- rhombohedral Zr₇HfC₄As (R3m, #160): MS-PBEl mean atomic volume 17.7 Å³ per atom
- orthorhombic In₃BP₄ (Amm2, #38): GFN1-xTB (tight binding) mean atomic volume 22.7 Å³ per atom
- tetragonal Pb₄GeS₅ (I4, #79): r2SCAN mean atomic volume 25.7 Å³ per atom
- V10Fe (C2/m): MACE-MPA-0 (machine-learned potential) mean atomic volume 13.0 Å³ per atom
- YRu4Pb6 (I-42m): PBEsol mean atomic volume 22.3 Å³ per atom
- monoclinic Al₆NiTi (C2/m, #12): MACE-MPA-0 (machine-learned potential) (remark: doubtful: it relaxed to a cell whose proportions differ from the given one's by over 8%) mean atomic volume 14.9 Å³ per atom
- tetragonal Bi₃Ba₆S₂ (I4/mmm, #139): r2SCAN mean atomic volume 44.6 Å³ per atom
- Cr3C (Pnma): HSE06 mean atomic volume 9.3 Å³ per atom
- rhombohedral AuIrBa₂ (R3m, #160): PET-OMat-S (machine-learned potential) mean atomic volume 40.2 Å³ per atom
- rhombohedral P₂O₃ (R3m, #160): rVV10 mean atomic volume 16.9 Å³ per atom [experiment: P2O3 (P21/m): volume 16.60 Å³/atom (diffraction)]
- hexagonal CuPt₅ (P6̄m2, #187): PBEsol mean atomic volume 14.6 Å³ per atom
- rhombohedral In₂LaNaCl₆ (R3, #146): HSE06 mean atomic volume 32.8 Å³ per atom
- monoclinic Ni₂La₂O₅ (C2/c, #15), at 4 GPa: r2SCAN mean atomic volume 12.3 Å³ per atom
- rhombohedral RuLiSe₃ (R3̄, #148): r2SCAN mean atomic volume 19.8 Å³ per atom
- cubic CdAuSb (P2₁3, #198): r2SCAN mean atomic volume 24.8 Å³ per atom
- tetragonal AlZnIr₂ (P4/mmm, #123): MACE-MPA-0 (machine-learned potential) mean atomic volume 13.8 Å³ per atom
- rhombohedral YScAsSb (R3m, #160): r2SCAN mean atomic volume 25.0 Å³ per atom
- anti-K2NiF4-type Bi₂Ca₄O, +1.5% uniaxial strain along [100]: WC mean atomic volume 26.1 Å³ per atom
- hexagonal ScLuH₂Br₄ (P6̄m2, #187): r²SCAN+D3(BJ) mean atomic volume 20.1 Å³ per atom
- D019 Ir₃W, +0.8% biaxial strain in the (11-20) plane: r2SCAN mean atomic volume 14.7 Å³ per atom [experiment: unstrained Ir3W (P63/mmc): volume 14.35 Å³/atom (diffraction)]
- tetragonal In₅IrHf (P4/mmm, #123): r2SCAN mean atomic volume 21.7 Å³ per atom
- cubic Ga₄ZnMnO₈ (F4̄3m, #216), -1% biaxial strain in the (111) plane: r2SCAN mean atomic volume 10.5 Å³ per atom
- orthorhombic Bi₂Tl₂Ca (Cmcm, #63): HISS (remark: doubtful: it relaxed to a cell whose proportions differ from the given one's by over 8%) mean atomic volume 31.4 Å³ per atom
- tetragonal Au₃Ta₂ (I4/mmm, #139): PBEsol mean atomic volume 17.0 Å³ per atom